Computed values

Compound & Space group & System & measured & Method & Remark & Result \\
\hline
tetragonal CaH$_{6}$Mg$_{2}$ & P4/mmm & - & - & TASK & - & calculated band gap E$_{g}$ 4.18 eV \\
trigonal N$_{2}$TaV & P31m & lattice fixed to that of TaNbN$_{2}$ & - & PBEsol+DMFT & - & largest screened d-shell local moment in the paramagnetic phase 0.120 μB; maximum short-time (τ = 0) d-shell moment 1.733 μB \\
Ca2MnI6 & P-31m & - & - & rVV10 & - & E$_{f}$ -1.56 eV per atom \\
hexagonal AgAl$_{3}$AuSr & P6$_{3}$/mmc & - & - & HSE12 & - & mean atomic volume 20.1 A^3/atom \\
monoclinic As$_{2}$Fe$_{2}$O$_{7}$ & C2/m & - & - & CHGNet 0.3.0 (machine-learned potential) & doubtful: it relaxed to a cell whose proportions differ from the given one's by over 8%; without LO-TO splitting & ω$_{max}$(Γ) 792 cm-1 \\
TaPt2 & Immm & at 12 GPa & - & DFT-HSE06 & - & calculated band gap E$_{g}$ 0.00 eV \\
triclinic AlCu$_{2}$InS$_{2}$Se$_{2}$ & P1 & - & - & DFT-PBEsol & - & incompressibility 75 GPa \\
SrZn3Ga & I4mm & - & - & DFT-HSE06 & - & lowest optical phonon frequency at Γ (imaginary shown as negative) 70.02 cm-1 \\
orthorhombic MgSSeZn & Pmm2 & +2% (001) biaxial strain & - & DFT-PBEsol & - & mean atomic volume 22.7 A^3/atom \\
ScZrN2 & P4/mmm & -1.5% uniaxial strain along [110], other dimensions held & - & DFT-PBEsol & - & calculated band gap E$_{g}$ 0.00 eV \\
CdSe & Fm-3m & -2% biaxial strain in the (001) plane & unstrained CdSe (P63mc): volume 28.05 Å³/atom (diffraction) & optB88-vdW & - & mean atomic volume 23.0 A^3/atom \\
orthorhombic CS$_{2}$Sc$_{4}$ & Cmmm & lattice fixed to that of Y$_{4}$CS$_{2}$ & - & DFT-PBEsol & - & resistivity ρ at 300 K 69.5 uOhm cm \\
cubic Ga$_{2}$Mg$_{6}$N & Fm$\bar{3}$m & - & - & PET-OMAD-S (machine-learned potential) & without LO-TO splitting & ω$_{max}$(Γ) 485 cm-1 \\
rocksalt MgSe & Fm$\bar{3}$m & - & - & WC & doubtful: it includes the strain energy of another functional's geometry & total energy per atom referenced to the zinc-blende (B3) structure -54.60 meV/atom \\
tetragonal FeLa$_{3}$Sb & P4mm & - & - & DFT-PBEsol & - & incompressibility 54 GPa \\
monoclinic AsS$_{2}$Sc$_{3}$Se$_{4}$ & Cm & under uniaxial strain of +0.75% in the [010] direction & - & rVV10 & - & calculated band gap E$_{g}$ 0.86 eV \\
monoclinic Cl$_{3}$H$_{3}$S$_{3}$TiZr$_{2}$ & Cm & - & - & MACE-MPA-0+D3(BJ) (machine-learned potential) & - & incompressibility 48 GPa \\
Cd2SiS4 & I-42m & +1% uniaxial strain along [100] & - & vdW-DF3-opt1 & - & mean atomic volume 24.0 A^3/atom \\
Bi2OS2 & P4/nmm & - & band gap 0.99 eV (tetragonal layered, CeOBiS2 type, powder, diffuse reflectance) & DSH+SOC & - & calculated band gap E$_{g}$ 0.56 eV \\
hexagonal HfSe$_{2}$Te$_{2}$Zr & P$\bar{6}$m2 & - & - & DFT-HSE06 & doubtful: it includes the strain energy of another functional's geometry & E$_{f}$ -1.10 eV per atom \\
orthorhombic Al$_{4}$As$_{4}$InSb & Imm2 & under 6 GPa pressure & - & DFT-r2SCAN & - & lowest optical phonon frequency at Γ (imaginary shown as negative) 38.80 cm-1 \\
BaAgSn & P-6m2 & - & - & SevenNet-0 (machine-learned potential) & doubtful: it relaxed to a cell whose proportions differ from the given one's by over 8% & E$_{f}$ -0.56 eV per atom \\
trigonal Al$_{2}$C$_{2}$La & P$\bar{3}$m1 & - & - & rMS-RPBEl & - & E$_{f}$ -0.31 eV per atom \\
orthorhombic AlBiO$_{4}$ & Cmcm & - & - & DFT-HSE06 & - & crystallographic density D$_{x}$ 6.909 g/cm^3; average nearest-neighbour interatomic distance 1.901 Å; a 5.356 Å; unit cell dimension b 9.133 Å; cell length c 5.895 Å; average nearest-neighbor distance at the 4-coordinate Bi site 2.003 Å \\
orthorhombic BiGa$_{2}$O$_{8}$Sb & Immm & lattice fixed to that of Al$_{2}$BiSbO$_{8}$ & - & DFT-r2SCAN & without LO-TO splitting & ω$_{max}$(Γ) 815 cm-1 \\
monoclinic Br$_{4}$Te$_{4}$TiZr & C2 & - & - & BEEF-vdW & - & calculated minimum direct energy gap 0.553 eV \\
NaFeO6Cl & P312 & - & - & r²SCAN+rVV10 & - & maximum local spin moment 1.673 μB \\
tetragonal Cu$_{2}$GeMgTe$_{4}$ & I$\bar{4}$2m & - & - & DFT-r2SCAN & - & a 6.167 Å; cell length c 11.96 Å; crystallographic density D$_{x}$ 5.359 g/cm^3; average nearest-neighbour interatomic distance 2.611 Å; smallest first-neighbour distance of germanium 2.637 Å; maximum first-shell Ge–neighbour separation r$_{max}$ 2.637 Å \\
NiAs-type ScTe & P63/mmc & - & - & DFT-PBEsol & - & Debye temperature from elastic constants 288.7 K \\
AuCu & P213 & - & - & DFT-r2SCAN & - & calculated band gap E$_{g}$ 0.00 eV \\
trigonal CVW & P$\bar{3}$m1 & - & - & DFT-HSE06 & - & calculated band gap E$_{g}$ 0.00 eV \\
monoclinic Pt$_{2}$Se$_{5}$TeTi & Cm & under 6 GPa pressure & - & BEEF-vdW & - & calculated band gap E$_{g}$ 0.00 eV \\